Relaxed structures from a DFT study of Ca on Ti's site in PbTiO3 (P4mm)

They can include metastable forms and reference structures, such as a clean host or a free molecule. Learned potentials proposed many of the starting structures, and made any amorphous part.

A periodic cell (CaO36Pb12Ti11, charge -2), relaxed in r2SCAN with forces of up to 0.15 eV/Å left:
60
Lattice="7.6846 -3.8423 4.4826 3.8423 7.6846 -4.4826 -3.8423 7.6846 4.4826" pbc="T T T"
Pb 3.838 7.686 -4.395
O 3.821 5.715 -2.831
Ti 5.765 5.729 -2.376
O 1.934 1.937 -0.611
O 1.916 5.821 -0.64
O 5.763 5.789 -0.603
O 1.937 9.592 -0.598
Pb 7.698 3.836 0.047
Pb 0.01 3.835 0.11
Pb 3.822 3.839 0.113
Pb -0.005 7.673 0.091
Pb 3.893 7.723 0.123
Pb 7.638 7.724 0.127
Pb -0.022 11.545 0.058
Pb 3.89 11.479 0.121
O 1.914 -0.179 1.546
O -0.183 1.918 1.544
O 4.019 1.924 1.565
O 7.697 1.902 1.622
O 9.556 3.829 1.639
O 1.923 4.03 1.56
O 1.912 11.498 1.645
O 5.799 -0.01 1.676
O 5.806 3.857 1.68
O -0.003 5.807 1.689
O 3.867 5.801 1.7
O 7.66 5.773 1.654
O 1.919 7.705 1.653
O -0.011 9.599 1.664
O 5.78 7.649 1.775
O 3.806 9.599 1.751
Ti 5.797 1.926 2.126
Ti 9.609 1.929 2.093
Ti 1.93 5.799 2.145
Ti 9.568 5.766 2.111
Ti 1.903 9.608 2.13
Ti 5.768 9.606 2.064
Ti 5.765 5.741 2.165
Ca 1.915 1.922 2.254
O 5.705 -1.881 3.902
O 5.763 1.938 3.902
O -1.884 5.691 3.91
O 1.931 5.736 3.916
O 5.781 5.728 3.93
O 1.943 9.609 3.883
O 5.751 9.585 3.886
O 1.931 1.919 4.442
Pb 3.798 3.793 4.637
Pb -0.018 7.697 4.601
Pb 3.864 7.696 4.554
O 5.746 7.673 6.136
O 5.732 0.025 6.162
O 5.762 3.843 6.184
O 0.019 5.719 6.162
O 3.845 5.75 6.173
O 3.881 1.935 6.259
O 1.927 3.876 6.265
Ti 5.788 1.909 6.641
Ti 1.916 5.79 6.632
Ti 5.757 5.76 6.597

A periodic cell (CaO36Pb12Ti11), relaxed in r2SCAN with forces of up to 0.22 eV/Å left:
60
Lattice="7.6846 -3.8423 4.4826 3.8423 7.6846 -4.4826 -3.8423 7.6846 4.4826" pbc="T T T"
Pb 3.801 7.689 -4.407
O 3.85 5.771 -2.823
Ti 5.823 5.825 -2.481
O 6.083 6.121 -0.709
O 1.99 2.035 -0.64
O 1.929 5.826 -0.646
O 1.909 9.56 -0.577
Pb 3.782 3.824 0.046
Pb -0.003 3.849 0.07
Pb 7.605 3.822 0.07
Pb 0.038 7.69 0.127
Pb 3.938 7.653 0.116
Pb -0.005 11.547 0.091
Pb 3.854 11.546 0.075
Pb 7.642 7.64 0.322
O 1.929 -0.142 1.338
O 4.02 1.935 1.403
O 5.764 -0.012 1.546
O -0.224 1.957 1.515
O 1.969 4.02 1.504
O 9.517 3.847 1.62
O 1.911 7.683 1.625
O 3.881 9.545 1.617
O 1.991 11.531 1.632
O 7.657 1.883 1.699
O -0.023 5.74 1.67
O 3.899 5.823 1.695
O 7.628 5.789 1.652
O 0.02 9.606 1.65
O 5.806 3.839 1.796
O 5.831 7.63 1.895
Ti 1.96 9.614 2.047
Ti 5.724 1.872 2.123
Ti 9.583 1.93 2.091
Ti 9.555 5.719 2.137
Ti 1.944 5.779 2.119
Ca 1.926 1.905 2.187
Ti 5.769 9.605 2.162
Ti 5.726 5.706 2.281
O 5.357 -1.581 3.82
O 2.039 9.609 3.797
O 5.429 1.647 3.889
O -1.826 5.6 3.923
O 1.962 5.705 3.883
O 5.676 9.621 3.941
O 5.732 5.699 4.043
O 2.382 1.483 4.341
Pb 0.014 7.753 4.416
Pb 3.845 7.713 4.535
Pb 3.818 3.784 4.688
O 0.026 5.739 5.954
O 5.601 0.011 6.121
O 5.76 7.699 6.133
O 5.772 3.835 6.229
O 1.887 3.853 6.234
O 3.808 5.755 6.275
O 3.868 1.983 6.419
Ti 1.855 5.837 6.558
Ti 5.748 5.793 6.57
Ti 5.783 1.922 6.664

A periodic cell (CaO36Pb12Ti11, charge -1, atomic moments summing to 0.9 μB), relaxed in r2SCAN with forces of up to 0.18 eV/Å left:
60
Lattice="7.6846 -3.8423 4.4826 3.8423 7.6846 -4.4826 -3.8423 7.6846 4.4826" pbc="T T T"
Pb 3.814 7.702 -4.398
O 3.831 5.732 -2.841
Ti 5.773 5.765 -2.421
O 1.928 5.826 -0.65
O 1.964 1.982 -0.618
O 5.853 5.904 -0.641
O 1.928 9.588 -0.601
Pb 0 3.846 0.086
Pb 3.81 3.833 0.096
Pb 7.655 3.851 0.054
Pb 0.005 7.675 0.107
Pb 3.877 7.674 0.128
Pb -0.018 11.54 0.071
Pb 3.849 11.546 0.122
Pb 7.603 7.719 0.259
O 1.921 -0.163 1.469
O -0.195 1.935 1.525
O 4.019 1.933 1.516
O 1.941 4.032 1.535
O 9.547 3.84 1.628
O 1.914 7.696 1.648
O 1.948 11.507 1.633
O 5.782 -0.012 1.656
O 7.682 1.898 1.653
O 5.806 3.858 1.71
O -0.007 5.78 1.68
O 3.874 5.805 1.705
O 7.644 5.785 1.654
O 0.005 9.604 1.657
O 3.841 9.577 1.698
O 5.787 7.641 1.85
Ti 5.777 1.916 2.134
Ti 9.597 1.932 2.085
Ti 1.932 5.791 2.146
Ti 9.563 5.751 2.112
Ti 1.923 9.607 2.104
Ti 5.758 9.61 2.142
Ca 1.914 1.924 2.209
Ti 5.741 5.728 2.217
O 5.61 -1.828 3.882
O 5.675 1.888 3.913
O -1.83 5.63 3.923
O 1.933 5.718 3.915
O 1.978 9.607 3.854
O 5.722 9.595 3.934
O 5.763 5.704 3.981
O 2.107 1.735 4.418
Pb 0.005 7.725 4.545
Pb 3.847 7.702 4.563
Pb 3.835 3.803 4.67
O 5.695 0.022 6.137
O 0.02 5.716 6.089
O 5.748 7.681 6.135
O 1.913 3.849 6.242
O 5.773 3.838 6.218
O 3.835 5.745 6.216
O 3.878 1.948 6.345
Ti 1.901 5.797 6.61
Ti 5.761 5.775 6.592
Ti 5.793 1.913 6.656

A periodic cell (CaO69Pb23Ti22, charge -2), relaxed in r2SCAN with forces of up to 0.11 eV/Å left:
115
Lattice="-11.5269 3.8423 0 0 -11.5269 4.4826 -3.8423 7.6846 8.9651" pbc="T T T"
Pb -11.516 3.852 0.134
O -9.6 -0.024 1.63
O -9.602 3.654 1.571
O -3.845 -1.953 1.668
O -5.745 -0.014 1.67
O -1.961 -0.03 1.696
O -11.544 1.866 1.704
O -7.658 1.869 1.695
O -3.859 1.898 1.655
Ti -9.609 -1.916 2.105
Ti -5.759 -1.921 2.111
Ti -1.919 -1.927 2.14
Ti -9.599 1.878 2.139
Ti -5.761 1.921 2.141
Ti -1.961 1.917 2.144
O -9.601 -5.756 3.881
O -5.703 -5.757 3.857
O -1.936 -5.749 3.886
O -9.604 -1.854 3.855
O -5.752 -1.909 3.872
O -1.93 -1.926 3.902
O -9.598 1.932 3.912
O -5.752 1.908 3.903
O -1.912 1.91 3.918
O -9.602 5.76 4.456
Pb -7.693 -7.668 4.62
Pb -3.843 -7.678 4.587
Pb -11.522 -3.849 4.614
Pb -7.695 -3.846 4.614
Pb -3.846 -3.83 4.584
Pb -11.536 0.015 4.579
Pb -7.678 0.008 4.58
Pb -3.828 0.001 4.582
Pb -3.845 3.839 4.578
Pb -11.489 3.883 4.633
Pb -7.726 3.88 4.634
O -9.608 -3.654 6.05
O -11.713 -5.764 6.052
O -7.496 -5.753 6.058
O -3.825 -5.734 6.141
O -9.611 0.019 6.135
O -5.716 -7.697 6.196
O -1.967 -7.661 6.19
O -5.722 -3.808 6.184
O -1.937 -3.823 6.165
O -11.55 -1.867 6.178
O -7.662 -1.866 6.183
O -3.836 -1.89 6.163
O -5.743 0.009 6.157
O -11.531 1.922 6.184
O -7.682 1.914 6.18
O -3.849 1.927 6.16
O -13.45 3.846 6.179
O -5.754 3.84 6.176
O -13.453 7.676 6.154
O -9.601 3.798 6.265
O -11.57 5.763 6.268
O -7.639 5.764 6.269
Ti -5.722 -5.753 6.635
Ti -1.92 -5.752 6.63
Ti -9.605 -1.883 6.628
Ti -5.758 -1.912 6.63
Ti -1.927 -1.918 6.627
Ti -9.608 1.903 6.643
Ti -5.766 1.917 6.618
Ti -13.473 5.762 6.642
Ti -9.604 5.764 6.551
Ti -5.74 5.759 6.643
Ca -9.606 -5.763 6.752
O -13.449 9.543 8.346
O -5.77 -5.755 8.409
O -13.459 -1.906 8.391
O -9.61 -1.936 8.399
O -5.752 -1.91 8.391
O -13.457 1.916 8.386
O -9.611 1.88 8.405
O -5.76 1.907 8.374
O -9.609 5.747 8.371
O -5.733 5.745 8.403
O -13.486 5.754 8.403
Pb -7.704 3.864 9.043
Pb -11.492 7.664 9.04
Pb -7.702 7.655 9.05
Pb -11.488 -3.89 9.111
Pb -7.728 -3.893 9.114
Pb -3.856 -3.843 9.075
Pb -11.533 -0.012 9.076
Pb -7.685 -0.015 9.062
Pb -3.849 -0.004 9.079
Pb -3.851 3.843 9.068
Pb -11.505 3.864 9.051
O -3.835 -5.767 10.636
O -7.692 -1.918 10.638
O -9.606 0.002 10.639
O -5.772 0.001 10.641
O -11.528 1.918 10.645
O -7.684 1.913 10.615
O -3.855 1.916 10.643
O -13.448 3.84 10.641
O -9.609 3.838 10.625
O -5.785 3.83 10.64
O -11.523 5.757 10.63
O -9.607 -3.801 10.749
O -5.757 -3.847 10.659
O -11.523 -1.919 10.652
O -3.844 -1.92 10.653
O -13.45 0 10.651
Ti -13.443 -1.931 11.084
Ti -9.605 -1.899 11.126
Ti -5.775 -1.922 11.086
Ti -13.445 1.923 11.091
Ti -9.598 1.922 11.072
Ti -5.773 1.926 11.094
O -5.823 -1.921 12.833
O -9.598 -1.896 12.885

A periodic cell (CaO69Pb23Ti22), relaxed in r2SCAN with forces of up to 0.12 eV/Å left:
115
Lattice="-11.5269 3.8423 0 0 -11.5269 4.4826 -3.8423 7.6846 8.9651" pbc="T T T"
Pb -11.564 3.881 0.138
O -9.584 3.666 1.437
O -7.672 1.898 1.55
O -3.86 -1.949 1.699
O -9.591 0.006 1.703
O -1.99 -0.023 1.747
O -3.909 1.931 1.746
O -5.784 0.018 1.764
O -11.521 1.904 1.824
Ti -5.773 -1.904 2.145
Ti -9.556 1.959 2.117
Ti -5.846 1.978 2.11
Ti -9.612 -1.891 2.158
Ti -1.92 -1.917 2.179
Ti -1.988 1.909 2.203
O -5.665 -5.743 3.835
O -9.635 -5.723 3.885
O -1.933 -5.716 3.915
O -5.753 -1.924 3.906
O -1.983 -1.901 3.947
O -9.613 -1.844 3.906
O -9.294 2.233 3.89
O -6.106 2.248 3.881
O -1.938 1.897 3.975
O -9.13 5.281 4.36
Pb -7.704 -7.649 4.46
Pb -3.838 -7.687 4.572
Pb -3.896 -3.868 4.605
Pb -7.736 -3.828 4.583
Pb -3.819 -0.062 4.593
Pb -11.593 -0.048 4.622
Pb -7.699 0.004 4.596
Pb -11.485 3.815 4.646
Pb -3.884 3.837 4.553
Pb -11.535 -3.868 4.656
Pb -7.692 3.781 4.837
O -7.519 -5.77 5.917
O -5.76 -7.705 6.044
O -11.726 -5.778 6.112
O -9.606 -3.658 6.093
O -9.607 0.047 6.142
O -13.414 7.661 6.086
O -1.973 -7.663 6.226
O -3.866 -5.759 6.215
O -1.955 -3.828 6.184
O -3.868 -1.884 6.174
O -11.569 -1.848 6.192
O -7.671 -1.846 6.216
O -5.763 0.031 6.18
O -11.536 1.945 6.212
O -7.694 1.955 6.193
O -3.866 1.983 6.161
O -13.486 3.838 6.16
O -5.874 3.846 6.165
O -11.511 5.717 6.161
O -5.759 -3.836 6.284
O -9.57 3.78 6.417
O -7.637 5.799 6.435
Ti -5.809 -5.814 6.607
Ti -9.613 -1.881 6.646
Ti -1.964 -1.932 6.635
Ti -13.441 5.754 6.574
Ca -9.584 -5.794 6.715
Ti -1.953 -5.779 6.656
Ti -5.79 -1.944 6.665
Ti -9.649 1.887 6.736
Ti -5.728 1.882 6.667
Ti -9.587 5.739 6.65
Ti -5.744 5.782 6.723
O -13.456 5.775 8.331
O -13.489 9.48 8.322
O -6.068 -6.053 8.375
O -13.444 -1.951 8.421
O -9.629 -1.917 8.417
O -5.757 -1.915 8.422
O -13.513 1.895 8.394
O -5.73 1.897 8.415
O -9.656 5.802 8.425
O -9.63 1.821 8.493
O -5.677 5.751 8.477
Pb -11.535 7.665 9.03
Pb -7.67 -3.943 9.121
Pb -11.566 -3.813 9.097
Pb -3.828 -3.811 9.096
Pb -11.528 -0.014 9.091
Pb -7.681 -0.034 9.078
Pb -3.839 0.022 9.091
Pb -11.529 3.87 9.09
Pb -7.684 3.875 9.097
Pb -3.821 3.87 9.115
Pb -7.724 7.695 9.117
O -3.869 -5.846 10.627
O -9.615 -3.883 10.617
O -5.739 -3.876 10.645
O -11.535 -1.96 10.623
O -7.683 -1.966 10.618
O -3.851 -1.936 10.635
O -7.67 1.912 10.622
O -9.621 3.843 10.624
O -13.487 -0.021 10.665
O -9.605 -0.034 10.666
O -5.769 -0.004 10.678
O -11.545 1.897 10.671
O -3.846 1.926 10.673
O -5.776 3.843 10.682
O -13.459 3.85 10.652
O -11.54 5.751 10.659
Ti -13.477 -1.949 11.067
Ti -9.592 -1.949 11.074
Ti -5.777 -1.918 11.088
Ti -13.457 1.941 11.097
Ti -9.586 1.922 11.052
Ti -5.766 1.933 11.115
O -9.57 -1.981 12.828
O -5.836 -1.941 12.834

A periodic cell (CaO69Pb23Ti22, charge -1, atomic moments summing to 0.9 μB), relaxed in r2SCAN:
115
Lattice="-11.5269 3.8423 0 0 -11.5269 4.4826 -3.8423 7.6846 8.9651" pbc="T T T"
Pb -11.513 3.86 0.144
O -9.599 -0.024 1.642
O -9.595 3.655 1.576
O -3.844 -1.956 1.673
O -5.741 -0.015 1.675
O -1.961 -0.033 1.706
O -11.539 1.865 1.727
O -7.654 1.867 1.712
O -3.858 1.899 1.664
Ti -9.605 -1.912 2.122
Ti -5.757 -1.915 2.121
Ti -1.913 -1.923 2.148
Ti -9.597 1.879 2.154
Ti -5.763 1.922 2.155
Ti -1.963 1.914 2.157
O -9.597 -5.758 3.897
O -5.693 -5.752 3.858
O -1.943 -5.744 3.892
O -5.745 -1.911 3.883
O -1.936 -1.929 3.912
O -9.601 -1.846 3.87
O -9.592 1.947 3.931
O -5.742 1.898 3.917
O -1.91 1.902 3.933
O -9.569 5.706 4.468
Pb -7.688 -7.662 4.631
Pb -3.84 -7.678 4.6
Pb -11.521 -3.848 4.628
Pb -7.685 -3.848 4.625
Pb -3.844 -3.832 4.598
Pb -11.54 0.007 4.605
Pb -7.673 0.014 4.607
Pb -3.832 -0.007 4.597
Pb -3.858 3.825 4.604
Pb -11.488 3.875 4.663
Pb -7.756 3.887 4.652
O -11.713 -5.763 6.06
O -7.494 -5.755 6.063
O -9.602 -3.653 6.054
O -9.614 0.021 6.143
O -13.443 7.671 6.145
O -5.713 -7.699 6.211
O -1.968 -7.659 6.203
O -3.825 -5.731 6.164
O -5.722 -3.803 6.202
O -1.937 -3.825 6.178
O -11.551 -1.868 6.189
O -7.655 -1.853 6.209
O -3.834 -1.891 6.179
O -5.732 0.011 6.17
O -11.53 1.922 6.203
O -7.684 1.898 6.219
O -3.846 1.931 6.176
O -13.449 3.847 6.193
O -5.748 3.838 6.202
O -9.599 3.791 6.306
O -11.564 5.76 6.279
O -7.636 5.766 6.301
Ti -1.916 -5.762 6.648
Ti -9.6 -1.882 6.637
Ti -1.928 -1.923 6.64
Ti -5.768 1.915 6.637
Ti -9.61 5.767 6.571
Ti -5.721 -5.756 6.652
Ti -5.757 -1.914 6.655
Ti -9.61 1.902 6.677
Ti -13.472 5.756 6.651
Ti -5.744 5.751 6.663
Ca -9.608 -5.759 6.758
O -5.784 -5.759 8.427
O -13.442 -1.919 8.411
O -9.614 -1.932 8.411
O -5.741 -1.915 8.418
O -13.464 1.91 8.399
O -9.62 1.857 8.44
O -5.75 1.896 8.396
O -5.721 5.744 8.426
O -13.487 5.761 8.413
O -9.611 5.761 8.392
O -13.45 9.528 8.35
Pb -11.512 -3.873 9.133
Pb -7.717 -3.897 9.144
Pb -3.856 -3.84 9.095
Pb -11.528 -0.011 9.087
Pb -7.68 -0.011 9.071
Pb -3.841 0 9.095
Pb -3.844 3.85 9.079
Pb -11.504 3.873 9.068
Pb -7.696 3.876 9.06
Pb -11.497 7.678 9.054
Pb -7.7 7.664 9.064
O -3.832 -5.774 10.649
O -11.52 -1.929 10.648
O -7.691 -1.924 10.645
O -5.768 -0.002 10.646
O -7.682 1.911 10.617
O -13.445 3.839 10.649
O -9.61 3.838 10.618
O -5.783 3.828 10.645
O -11.521 5.759 10.638
O -5.752 -3.852 10.663
O -9.604 -3.809 10.742
O -3.838 -1.922 10.666
O -13.447 -0.003 10.662
O -9.606 -0.003 10.65
O -11.529 1.916 10.654
O -3.85 1.916 10.659
Ti -13.449 -1.931 11.087
Ti -9.602 -1.9 11.127
Ti -5.771 -1.921 11.092
Ti -13.439 1.925 11.105
Ti -9.594 1.925 11.072
Ti -5.771 1.929 11.097
O -5.824 -1.925 12.839
O -9.594 -1.904 12.887

A periodic cell (CaO36Pb12Ti11), relaxed in HSE06 with forces of up to 0.20 eV/Å left:
60
Lattice="7.6846 -3.8423 4.4826 3.8423 7.6846 -4.4826 -3.8423 7.6846 4.4826" pbc="T T T"
Pb 3.813 7.68 -4.376
O 3.846 5.768 -2.819
Ti 5.823 5.826 -2.462
O 1.979 2.021 -0.659
O 1.923 5.82 -0.678
O 6.077 6.099 -0.732
O 1.904 9.568 -0.614
Pb 3.796 3.825 0.08
Pb 7.608 3.816 0.097
Pb -0.008 3.859 0.096
Pb 3.941 7.652 0.148
Pb -0.005 11.545 0.128
Pb 3.851 11.562 0.115
Pb 0.025 7.697 0.152
Pb 7.633 7.625 0.354
O 1.931 -0.149 1.356
O 4.032 1.939 1.4
O -0.224 1.966 1.534
O 1.974 4.023 1.503
O 5.763 -0.018 1.55
O 9.517 3.846 1.625
O 7.627 5.795 1.629
O 1.91 7.681 1.609
O 3.888 9.542 1.605
O 1.993 11.53 1.627
O 7.656 1.882 1.688
O -0.036 5.733 1.667
O 3.899 5.829 1.69
O 0.018 9.608 1.652
O 5.807 3.85 1.786
O 5.837 7.631 1.894
Ti 1.963 9.614 2.046
Ti 5.726 1.878 2.135
Ti 9.581 1.927 2.097
Ti 9.561 5.711 2.139
Ti 1.936 5.777 2.113
Ca 1.943 1.905 2.183
Ti 5.775 9.603 2.175
Ti 5.718 5.709 2.278
O 5.344 -1.571 3.803
O 1.958 5.711 3.838
O 2.039 9.603 3.755
O 5.464 1.674 3.857
O -1.829 5.614 3.887
O 5.672 9.621 3.91
O 5.73 5.696 4.005
O 2.444 1.427 4.282
Pb 0.02 7.748 4.444
Pb 3.838 7.707 4.571
Pb 3.82 3.787 4.731
O 0.027 5.74 5.96
O 5.57 0.014 6.097
O 5.759 7.693 6.136
O 5.772 3.842 6.225
O 1.881 3.853 6.227
O 3.803 5.754 6.279
O 3.863 2 6.422
Ti 1.847 5.845 6.582
Ti 5.744 5.796 6.588
Ti 5.771 1.932 6.664

A periodic cell (CaO36Pb12Ti11, charge -2), relaxed in HSE06:
60
Lattice="7.6846 -3.8423 4.4826 3.8423 7.6846 -4.4826 -3.8423 7.6846 4.4826" pbc="T T T"
Pb 3.837 7.69 -4.361
O 3.818 5.716 -2.839
Ti 5.768 5.73 -2.376
O 1.914 5.816 -0.682
O 1.932 1.939 -0.641
O 5.769 5.793 -0.642
O 1.941 9.591 -0.633
Pb 0.001 3.837 0.144
Pb 3.829 3.845 0.146
Pb 7.697 3.84 0.08
Pb -0.01 7.676 0.126
Pb -0.022 11.543 0.093
Pb 3.905 7.731 0.157
Pb 7.632 7.737 0.162
Pb 3.9 11.478 0.156
O 1.915 -0.18 1.551
O -0.185 1.92 1.552
O 4.023 1.925 1.57
O 7.693 1.901 1.613
O 9.557 3.827 1.633
O 1.924 4.032 1.562
O 1.918 7.703 1.649
O 1.912 11.499 1.643
O 5.797 -0.012 1.674
O 5.808 3.858 1.678
O -0.006 5.807 1.686
O 3.873 5.801 1.698
O 7.664 5.773 1.653
O -0.015 9.599 1.663
O 3.804 9.599 1.744
O 5.782 7.646 1.768
Ti 5.797 1.925 2.128
Ti 9.605 1.928 2.09
Ti 1.932 5.799 2.142
Ti 9.568 5.768 2.115
Ti 1.903 9.608 2.129
Ti 5.769 9.605 2.065
Ti 5.768 5.741 2.17
Ca 1.916 1.922 2.269
O 1.939 9.609 3.845
O 5.745 9.58 3.844
O 5.706 -1.879 3.87
O 5.758 1.939 3.865
O -1.884 5.693 3.883
O 1.934 5.73 3.876
O 5.781 5.727 3.896
O 1.932 1.919 4.445
Pb -0.012 7.693 4.631
Pb 3.86 7.689 4.585
Pb 3.793 3.787 4.668
O 5.743 7.669 6.128
O 5.733 0.027 6.164
O 5.762 3.842 6.183
O 0.021 5.721 6.157
O 3.843 5.748 6.176
O 3.883 1.938 6.258
O 1.928 3.876 6.256
Ti 1.914 5.788 6.638
Ti 5.753 5.757 6.602
Ti 5.786 1.91 6.651

A periodic cell (CaO36Pb12Ti11, charge -1, net moment 1 μB), relaxed in HSE06 with forces of up to 0.19 eV/Å left:
60
Lattice="7.6846 -3.8423 4.4826 3.8423 7.6846 -4.4826 -3.8423 7.6846 4.4826" pbc="T T T"
Pb 3.827 7.713 -4.373
O 3.829 5.734 -2.838
Ti 5.774 5.768 -2.408
O 1.933 5.836 -0.682
O 5.841 5.891 -0.673
O 1.958 1.974 -0.638
O 1.92 9.592 -0.642
Pb -0.005 3.844 0.12
Pb 3.822 3.836 0.134
Pb 7.653 3.857 0.084
Pb 0 7.678 0.133
Pb -0.016 11.539 0.101
Pb 3.884 7.675 0.162
Pb 3.853 11.552 0.153
Pb 7.589 7.741 0.309
O 1.927 -0.169 1.475
O -0.196 1.942 1.542
O 4.037 1.936 1.512
O 1.945 4.037 1.533
O 9.543 3.843 1.634
O 7.641 5.807 1.638
O 1.915 7.695 1.633
O 1.95 11.509 1.617
O 5.788 -0.015 1.66
O 7.682 1.901 1.653
O 5.813 3.869 1.715
O -0.013 5.78 1.68
O 3.878 5.815 1.701
O 0.005 9.61 1.662
O 3.848 9.581 1.68
O 5.792 7.651 1.87
Ti 5.783 1.922 2.142
Ti 9.597 1.934 2.09
Ti 9.563 5.75 2.108
Ti 1.927 5.791 2.14
Ti 1.934 9.605 2.095
Ca 1.931 1.923 2.202
Ti 5.738 5.736 2.224
Ti 5.755 9.616 2.163
O 5.62 -1.84 3.848
O 1.99 9.609 3.805
O 5.687 1.903 3.88
O -1.824 5.63 3.889
O 1.94 5.725 3.871
O 5.703 9.621 3.909
O 5.758 5.695 3.95
O 2.156 1.685 4.394
Pb 0.01 7.726 4.579
Pb 3.84 7.702 4.599
Pb 3.839 3.812 4.707
O 5.676 0.029 6.112
O 0.024 5.709 6.083
O 5.751 7.679 6.139
O 1.916 3.845 6.223
O 5.775 3.84 6.214
O 3.84 5.744 6.208
O 3.871 1.954 6.356
Ti 1.905 5.791 6.619
Ti 5.766 5.776 6.61
Ti 5.783 1.919 6.661

A periodic cell (CaO36Pb12Ti11), relaxed in DD-RSH-CAM with forces of up to 0.29 eV/Å left:
60
Lattice="7.6846 -3.8423 4.4826 3.8423 7.6846 -4.4826 -3.8423 7.6846 4.4826" pbc="T T T"
Pb 3.824 7.674 -4.342
O 3.842 5.762 -2.82
Ti 5.82 5.814 -2.454
O 1.982 2.01 -0.67
O 1.913 5.81 -0.688
O 6.069 6.069 -0.739
O 1.888 9.575 -0.628
Pb 3.792 3.818 0.105
Pb 7.607 3.808 0.115
Pb -0.008 3.867 0.123
Pb -0.008 11.537 0.135
Pb 3.851 11.578 0.128
Pb 3.941 7.65 0.169
Pb 0.014 7.705 0.152
Pb 7.636 7.592 0.353
O 1.93 -0.164 1.378
O 4.046 1.94 1.417
O 1.972 4.031 1.516
O 5.765 -0.018 1.565
O -0.234 1.968 1.557
O 9.512 3.844 1.642
O 7.624 5.805 1.615
O 1.911 7.685 1.594
O 3.893 9.544 1.605
O 0.016 9.608 1.646
O 1.993 11.527 1.614
O 7.661 1.883 1.669
O -0.043 5.739 1.666
O 3.893 5.836 1.7
O 5.812 3.858 1.776
O 5.841 7.634 1.88
Ti 1.964 9.612 2.036
Ti 5.743 1.89 2.138
Ti 9.583 1.923 2.099
Ti 9.556 5.709 2.134
Ti 1.924 5.786 2.109
Ca 1.951 1.899 2.189
Ti 5.78 9.602 2.178
Ti 5.713 5.714 2.263
O 2.038 9.596 3.734
O 5.326 -1.555 3.796
O 5.526 1.716 3.846
O 1.937 5.734 3.823
O -1.831 5.621 3.867
O 5.674 9.623 3.896
O 5.734 5.699 3.981
O 2.507 1.363 4.265
Pb 0.021 7.756 4.466
Pb 3.832 7.702 4.585
Pb 3.825 3.796 4.752
O 0.027 5.739 5.973
O 5.551 0.02 6.079
O 5.756 7.688 6.138
O 5.766 3.843 6.218
O 1.882 3.856 6.225
O 3.8 5.753 6.268
O 3.857 2.009 6.408
Ti 5.744 5.796 6.587
Ti 1.841 5.853 6.588
Ti 5.759 1.933 6.654

A periodic cell (CaO36Pb12Ti11, charge -1, net moment 1 μB), relaxed in DD-RSH-CAM with forces of up to 0.17 eV/Å left:
60
Lattice="7.6846 -3.8423 4.4826 3.8423 7.6846 -4.4826 -3.8423 7.6846 4.4826" pbc="T T T"
Pb 3.819 7.696 -4.351
O 3.818 5.724 -2.845
Ti 5.761 5.752 -2.408
O 1.925 5.831 -0.697
O 5.81 5.833 -0.687
O 1.959 1.967 -0.635
O 1.91 9.588 -0.648
Pb 3.829 3.838 0.144
Pb -0.012 3.856 0.134
Pb 7.656 3.855 0.093
Pb -0.008 7.678 0.144
Pb -0.026 11.526 0.117
Pb 3.861 7.661 0.182
Pb 3.839 11.563 0.177
Pb 7.62 7.717 0.285
O 1.923 -0.181 1.499
O -0.204 1.938 1.541
O 4.043 1.936 1.525
O 1.941 4.046 1.541
O 7.682 1.896 1.64
O 9.542 3.836 1.633
O 7.647 5.801 1.633
O 1.918 7.694 1.634
O 1.946 11.5 1.608
O 5.789 -0.023 1.67
O 5.818 3.872 1.708
O -0.016 5.784 1.688
O 3.877 5.815 1.706
O 0.001 9.606 1.67
O 3.843 9.578 1.686
O 5.786 7.649 1.835
Ti 5.79 1.924 2.144
Ti 9.593 1.931 2.085
Ti 9.562 5.749 2.114
Ti 1.923 5.791 2.147
Ti 1.931 9.605 2.096
Ti 5.759 9.611 2.145
Ca 1.924 1.925 2.174
Ti 5.745 5.742 2.209
O 5.634 -1.852 3.842
O 1.979 9.606 3.795
O 5.725 1.918 3.868
O -1.832 5.633 3.877
O 1.926 5.732 3.867
O 5.768 5.705 3.927
O 5.715 9.603 3.883
O 2.083 1.765 4.383
Pb 0.015 7.711 4.605
Pb 3.842 7.696 4.613
Pb 3.857 3.833 4.725
O 5.687 0.029 6.123
O 0.022 5.7 6.094
O 5.746 7.672 6.142
O 1.921 3.845 6.223
O 5.768 3.846 6.212
O 3.843 5.739 6.21
O 3.875 1.952 6.331
Ti 1.905 5.784 6.625
Ti 5.766 5.777 6.619
Ti 5.78 1.914 6.659

A periodic cell (CaO36Pb12Ti11, charge -2), relaxed in DD-RSH-CAM with forces of up to 0.18 eV/Å left:
60
Lattice="7.6846 -3.8423 4.4826 3.8423 7.6846 -4.4826 -3.8423 7.6846 4.4826" pbc="T T T"
Pb 3.84 7.692 -4.34
O 3.816 5.715 -2.841
Ti 5.767 5.724 -2.379
O 1.931 1.938 -0.657
O 1.911 5.812 -0.698
O 5.77 5.788 -0.659
O 1.935 9.591 -0.647
Pb 7.696 3.841 0.093
Pb -0.012 7.674 0.138
Pb -0.023 11.545 0.106
Pb 0.002 3.836 0.164
Pb 3.826 3.843 0.164
Pb 3.904 7.728 0.171
Pb 7.635 7.736 0.177
Pb 3.901 11.481 0.17
O 1.917 -0.188 1.557
O -0.193 1.922 1.558
O 4.032 1.925 1.575
O 7.695 1.901 1.608
O 9.555 3.825 1.632
O 1.925 4.04 1.569
O 1.917 7.705 1.648
O 1.912 11.497 1.64
O 5.8 -0.014 1.677
O 5.809 3.859 1.681
O -0.008 5.809 1.689
O 3.874 5.802 1.701
O 7.663 5.773 1.652
O -0.016 9.598 1.663
O 3.801 9.599 1.735
O 5.782 7.644 1.759
Ti 5.803 1.924 2.127
Ti 9.605 1.926 2.087
Ti 1.931 5.804 2.142
Ti 9.562 5.768 2.114
Ti 1.902 9.608 2.127
Ti 5.768 9.605 2.054
Ti 5.769 5.742 2.167
Ca 1.916 1.922 2.283
O 1.938 9.609 3.83
O 5.743 9.58 3.82
O 5.71 -1.883 3.858
O 5.762 1.939 3.851
O -1.888 5.697 3.87
O 1.935 5.735 3.861
O 5.784 5.729 3.881
O 1.933 1.917 4.46
Pb 3.858 7.686 4.598
Pb 3.794 3.789 4.684
Pb -0.014 7.694 4.651
O 5.743 7.669 6.124
O 5.732 0.029 6.167
O 5.761 3.844 6.182
O 1.93 3.878 6.246
O 0.023 5.72 6.159
O 3.844 5.749 6.175
O 3.885 1.938 6.25
Ti 1.916 5.786 6.638
Ti 5.754 5.758 6.598
Ti 5.784 1.912 6.651
